DFT results

[r2SCAN+rVV10] silicon carbide (I-4m2), Bi_Si center, doped at 1 in 16, biaxially strained by +0.5% in the (001) plane (remark: doubtful: it includes the strain energy of another functional's geometry): substitution energy = 6.2 eV
[LDA] B1 lead sulfide, (110) facet, 6.3 Å thick film: work function φ = 4.5 eV; vs experiment: PbS (Fm-3m): work function 4.8 eV
[MACE-MPA-0 (machine-learned potential)] Hf3TaSi8 (C222), Va_Si⁰ center (next to 4 Hf, 9 Si and 1 Ta), 24-atom host supercell, chemical potentials taken from the elemental phases: E_form = 1.7 eV
[HSE06@PBE] theta-alumina (C2/m), (100) facet, 5.7 Å thick film: E_vac − E_CBM = 2.3 eV; vs experiment: Al2O3 (phase not stated): electron affinity 1.92 eV
[PBE] orthorhombic lanthanum lutetium oxide, (001) facet, 5.8 Å thick film: E_vac − E_CBM = 2.2 eV
[PBE] stishovite (silica), (100) facet, 4.2 Å thick film: computed energy gap = 4.6 eV; vs experiment: bulk SiO2 (P42/mnm): optical gap 8.75 eV (single crystal, 290 K, optical absorption threshold)
[PBE] CoAgAs4 (R-3m), (11-20) facet, 8.4 Å thick film: surface energy = 0.4 J/m^2
[RPBE+D3] Bi2InSbTe6 (Pm), two-dimensional structure, 2-layer slab (remark: doubtful): VBM depth below vacuum = 5.2 eV
[r²SCAN] L10 PdPt (P4/mmm), (110) facet, 9.7 Å thick film: surface energy = 1.9 J/m^2
[PBE] rock-salt HfN (Fm-3m), (001) surface, 9.1 Å film (remark: doubtful: it includes the strain energy of another functional's geometry): surface energy = 1.5 J/m^2
[PBEsol] HfZrTi2O8 (P2): crystallographic density D_x = 5.390 g/cc, average distance from each atom to its closest neighbor = 1.946 angstrom, lattice constant a = 5.467 angstrom, cell length b = 5.481 angstrom, unit-cell parameter c = 5.745 angstrom, interaxial angle β in the conventional cell = 118.0 deg
[PBEsol] TiReSi, (10-10) thin film, ~8 Å thick, indexed on the ordered crystal's axes, outermost Re replaced by Mo: average distance from each atom to its closest neighbor = 2.479 angstrom, out-of-plane distance between the outermost atoms = 6.153 angstrom, substituent–host nearest-neighbor distance in the film = 2.439 angstrom
[PBE0] Al4P3As (R3m), neutral As vacancy, 32-atom cell: computed ε(lowest unoccupied) − ε(highest occupied) = 0.000 eV
[r²SCAN] ZrSnSiGeO8 (Pmmm): crystallographic density D_x = 5.680 g/cc, average distance from each atom to its closest neighbor = 1.909 angstrom, lattice constant a = 3.010 angstrom, cell length b = 6.444 angstrom, unit-cell parameter c = 6.613 angstrom, mean nearest-neighbour (NN) distance of tin for a coordination number of 6 = 2.006 angstrom
[LDA] Sn2GeSi (Cm), (010) facet, 11.0 Å thick film: computed energy gap = 0.0 eV
[MACE-MPA-0 (machine-learned potential)] Li3BN2 (I41/amd), C substituting for N, 1 in 8: substitution energy = 3.0 eV
[PBEsol] InGaN2 (Cm), (010) surface, 6.7 Å film: E_vac − E_CBM = 4.7 eV
[r²SCAN] WMoAl10 (P312), Va_Al⁰ center (site 4 of 5), 36-atom host supercell, chemical potentials taken from the elemental phases: E_form = 2.1 eV
[PBEsol] Bi3SbTe6, Bi_Te⁰ center (site 2 of 6) in a sheet, 20 atoms per supercell (remark: doubtful): work function φ = 4.9 eV
[PBEsol] Mg2Hf2ZrTiO10 (Cm) (remark: doubtful): hole effective mass (harmonic mean over directions) = 1.099 m_0
[PBEsol+D3(BJ)] bismuth telluride, Zn_Bi center in a sheet, 12.5% Zn substitution (remark: doubtful): total magnetization of the cell = 0.011 Bohr magnetons, maximum local spin moment = 0.001 Bohr magnetons
[PBEsol] cementite-type Pd3P, (010) facet, 11.1 Å thick film: surface energy = 1.5 J/m^2
[PBE+D3(BJ)] TiSeS (P-3m1), Va_Ti⁰ center (next to 6 Se), 24-atom host supercell, chemical potentials taken from the elemental phases: E_form = 5.8 eV
[LDA] magnesium sulfide (P6_3mc), (10-10) facet, 3.4 Å thick film: average distance from each atom to its closest neighbor = 2.331 angstrom, distance between the top and bottom atomic planes of the slab = 3.078 angstrom, shortest interatomic distance d_min = 2.327 angstrom
[PBEsol] Mg3F2Br4 (I4/mmm), Se_Br center, sublattice concentration 1/16: substitution energy = 2.3 eV
[PBE+D3(BJ)] Pb2SnI6 (P-3m1): computed maximum gap around the Fermi energy = 1.944 eV, computed ε(lowest unoccupied) − ε(highest occupied) = 1.944 eV
[PBEsol] Al6As4BiSb (C222) (remark: doubtful): average ε_∞ = 11.32
[PBE] KLaTi2O6 (Pmm2), P_O center (site 4 of 4), sublattice concentration 1/24: total magnetization of the cell = 1 Bohr magnetons, maximum local spin moment = 0.649 Bohr magnetons
[PBE+D3(BJ)] TiSeTe (P3m1), sheet, 3 layers (remark: doubtful): work function φ = 4.8 eV
[PET-MAD-S 1.6 (machine-learned potential)] ScTlSe2 (R-3m), (11-20) surface, 5.9 Å film: surface energy = 0.7 J/m^2
[HSE06] InAlP2 (R3m), (11-20) facet, 9.9 Å thick film: computed energy gap = 1.7 eV; vs experiment: In0.5Al0.5P (zincblende random alloy, F-43m): smallest direct gap 2.6 eV (film, low-temperature optical absorption)
[PBE] ZrSn2GeSi2N8 (Pm): crystallographic density D_x = 4.849 g/cc, average distance from each atom to its closest neighbor = 1.851 angstrom, lattice constant a = 8.136 angstrom, cell length b = 3.199 angstrom, unit-cell parameter c = 8.357 angstrom, interaxial angle β in the conventional cell = 116.3 deg